We ran SevenNet-l3i5 (machine-learned potential) on AlInS3 (P6_3/mmc) and found that its C44 is 39.40 GPa, its νH is 0.343, its longitudinal sound velocity vl (polycrystalline) is 5.600 km s⁻¹, its aggregate shear-wave velocity VS is 2.737 km s⁻¹ and its θD from elastic constants is 330.6 K.

We ran DFT (PBEsol) on a two-dimensional structure of GeSe and found that its conduction band minimum below the vacuum level is 3.44 eV.

When Al2GaP3 (I-4m2) (+2% (100) biaxial strain) is calculated with LDA (VWN) (remark: doubtful), the electron band mass is 0.34 m_e.

We ran r2SCAN meta-GGA on Ta3NbN4O4 (Cm) (-2% biaxial strain in the (100) plane) (remark: doubtful) and found that its electron band mass is 0.90 m_e.

When cubic BaO3Ti (Pm-3m) (+2% strain along the [001] axis, no transverse cell relaxation) is calculated with HSE06 hybrid DFT, the calculated minimum direct band gap is 3.239 eV. When unstrained BaO3Ti (Pm-3m) is measured, the band gap is 3.41 eV (thermal gap from high-temperature equilibrium conductivity (above 600 C), conductivity minimum vs PO2).

We ran MACE-MPA-0 (machine-learned potential) on TiW (Cmmm) (remark: without LO-TO splitting) and found that its maximum zone-center phonon frequency (no LO-TO splitting) is 220 1/cm.

When Cd2HgZn3S6 (P3m1) is calculated with DFT (PBEsol), the atomic volume is 22.0 Å3/atom.

We ran MACE-MPA-0 (machine-learned potential) on K2NiF4-type Ba2O4Ru (ε_[100] = -2%, uniaxial) and found that its energy difference ΔE with respect to the unstrained lattice is 1.904 meV atom⁻¹ and its stress along the uniaxial loading direction (positive for tension) is -1.930 GPa.

We ran WC on SbSe5Ta (I4mm) and found that its DOS within ~0.2 eV of EF is 0.466 states/eV per atom.

When HfO8Ti2W (Cm) (+4.5% strain along the [010] axis, no transverse cell relaxation) is calculated with r2SCAN meta-GGA, the DOS within ~0.4 eV of EF is 0.309 states/eV per atom, the energy difference ΔE with respect to the unstrained lattice is 27.37 meV atom⁻¹ and the stress along the uniaxial loading direction (positive for tension) is 14.27 GPa.

We ran CHGNet 0.3.0 (machine-learned potential) on cubic diamond (C) (-2% (001) biaxial strain) and found that its atomic volume is 5.6 Å3/atom. As measured, unstrained C (Fd-3m) has a volume of 5.67 Å³/atom (diffraction).

When PbTi2SiO6 (P4mm) is calculated with MACE-MPA-0 (machine-learned potential), the lowest zone-center optical phonon frequency (negative if imaginary) is -119.5 1/cm.